formula	symmetry	case	functional	remark	result	lab value
Br₅Fr₂Na₃	C2/m, No. 12	-	r2SCAN meta-GGA	-	formation energy -1.93 eV/atom	-
Hf₂Sn	I4/mmm, No. 139	-	r2SCAN meta-GGA	without LO-TO splitting	highest zone-center phonon 154 cm-1	-
SrLaAu4	Cmmm	-	r2SCAN meta-GGA	-	volume 25.1 Å³/atom	-
Al₃In₃P₂Sb₄	P3m1, No. 156	under an applied pressure of 1.5 GPa	HISS	-	calculated band gap 0.54 eV	-
CuLuO₂	P6₃/mmc, No. 194	-1.5% biaxial strain parallel to (101̄0), zero out-of-plane strain	GGA-PBEsol	without LO-TO splitting	highest zone-center phonon 777 cm-1	-
Pb₃Se₆Sn₂	C2, No. 5	-	r2SCAN meta-GGA	doubtful: the gap is so narrow that the bands may be inverted	electron effective mass 0.41 m_e	-
reidite (zirconium silicate)	-	-	GGA-PBEsol	-	bulk modulus 244 GPa	ZrSiO4 (zircon, I41/amd): bulk modulus 224.9 GPa (single crystal, 300 K, single-crystal X-ray diffraction in diamond-anvil cell)
BNbO₄	F4̄3m, No. 216	+2% biaxial strain parallel to (001), zero out-of-plane strain	r2SCAN meta-GGA	-	energy relative to the unstrained cell 12.79 meV/atom; mean in-plane stress, positive in tension 5.402 GPa	-
PdPt₂Y	P4/mmm, No. 123	-	HISS	-	calculated band gap 0.00 eV	-
AlF₆Ir	R3̄, No. 148	-	HSE06 hybrid DFT	-	calculated band gap 4.50 eV	-
Ca4Nb2S9	P63/m	-	GGA-PBEsol	doubtful	hole mass (harmonic mean over directions) 1.009 m_e	-
BePb₂S₃	Immm, No. 71	-	rVV10+SOC	-	density of states within about 0.2 eV of the Fermi level 0.142 states/eV per atom	-
C₃S₂ (carbon subsulfide)	Cmce, No. 64	-	DFT-LDA	doubtful: it relaxed to a cell whose proportions differ from the given one's by over 8%	lowest optical phonon at the zone centre (negative if imaginary) 34.52 cm⁻¹	-
AgF2H	P63/mmc	-	GGA-PBEsol	-	calculated band gap 1.44 eV	-
SrAgPdGe2	I-4m2	-	PET-MAD-S 1.6 (machine-learned potential)	-	formation energy -0.53 eV/atom	-
Ba₂CdO₆Te	R3̄, No. 148	+2.4% biaxial strain parallel to (0001)	HSE06 hybrid DFT	-	calculated band gap 2.72 eV	unstrained Ba2CdO6Te (I4/m): band gap 3.3 eV (powder, diffuse reflectance)
AsBaO₆ScSr	F4̄3m, No. 216	-	GGA-PBEsol	doubtful	hole mass (harmonic mean over directions) 1.184 m_e	-
MoS₄Zr	Pm, No. 6	+1.5% biaxial strain parallel to (001)	rVV10	-	density of states within about 0.2 eV of the Fermi level 0.700 states/eV per atom; energy relative to the unstrained cell 5.464 meV/atom; mean in-plane stress, positive in tension 2.780 GPa	-
ordered In₀.₇₅Al₀.₂₅Bi	Pm, No. 6	-	GGA-PBEsol	-	bulk modulus 37 GPa	-
MoSe₂ (molybdenum diselenide)	R3̄m, No. 166	-	r2SCAN+rVV10	-	lowest optical phonon at the zone centre (negative if imaginary) 158.8 cm⁻¹	-
AuCuRb₂Se₂	C2/m, No. 12	uniaxial strain ε = -1% along [001]	GGA-PBEsol	-	static dielectric constant 8.6	-
PbSnTe₂	R3m, No. 160	uniaxial ε_[11̄00] = +2.4%, ε⊥ = 0	HISS	-	lowest optical phonon at the zone centre (negative if imaginary) 36.75 cm⁻¹	-
BrI₃Sn	P2₁, No. 4	under an applied pressure of 3 GPa	rVV10	-	longest distance from Br to its first shell of neighbours 2.512 Å; change in volume -16.14 %	-
ordered Ta₀.₅Nb₀.₅N	Pmma, No. 51	-	MS-B86bl	-	density of states within about 0.2 eV of the Fermi level 0.183 states/eV per atom	-
V2Ga3	C2/m	on the lattice of V2Al3	GGA-PBEsol	without LO-TO splitting	highest zone-center phonon 279 cm-1	-
ordered Hf₀.₇₅Zr₀.₂₅C	Pm3̄m, No. 221	-	DFT-LDA	-	calculated band gap 0.00 eV	-
S₃SeVZr	P3m1, No. 156	-	r2SCAN+rVV10+SOC	-	calculated band gap 0.00 eV	-
As₂In₄NP	Cm, No. 8	under an applied pressure of 2 GPa	optB88-vdW	-	calculated band gap 0.00 eV	-
hexagonal Mn3Ge	P63/mmc	-0.75% uniaxial strain along [0001]	MACE-MPA-0 (machine-learned potential)	without LO-TO splitting	highest zone-center phonon 225 cm-1	-
LaCO3F	P-62m	+2.4% shear strain between [0001] and [11-20]	OFR2	-	calculated smallest direct gap 4.613 eV	-
PbSeSnTe	Pmc2₁, No. 26	-	HSE06 hybrid DFT	-	calculated smallest direct gap 0.826 eV	-
O₈PbZr₃	P4̄3m, No. 215	-	r2SCAN meta-GGA	-	electron effective mass 1.06 m_e	-